Formula & Space group & System & Theory & Remark & E_f [eV per atom] & expt. \\
\hline
Co3Si2 & P-6m2, no. 187 & - & DFT-PBE & doubtful: it includes the strain energy of another functional's geometry & -0.30 & - \\
ZrTaN2 & C2/m, no. 12 & - & AM05 & - & -1.72 & - \\
orthorhombic PtSi & - & - & PET-MAD-S 1.6 (machine-learned potential) & - & -0.69 & formation enthalpy = -120 kJ/mol (298.15 K) \\
InGaSb2 & P3m1, no. 156 & superlattice with 1/1 periodicity & SCAN & doubtful: it includes the strain energy of another functional's geometry & -0.13 & - \\
YScAlN3 & P2/m, no. 10 & superlattice with 1/1 periodicity & DFT-PBEsol & - & -1.58 & - \\
Al2AsPS4Se4 & P2, no. 3 & superlattice with 1/1 periodicity & r2SCAN+D3(BJ) & doubtful: it includes the strain energy of another functional's geometry & -0.54 & - \\
WRe3 & P-6m2, no. 187 & - & PET-OMAD-S (machine-learned potential) & - & 0.12 & - \\
Y3GaC & Pm-3m, no. 221 & - & DFT-r2SCAN & - & -0.65 & - \\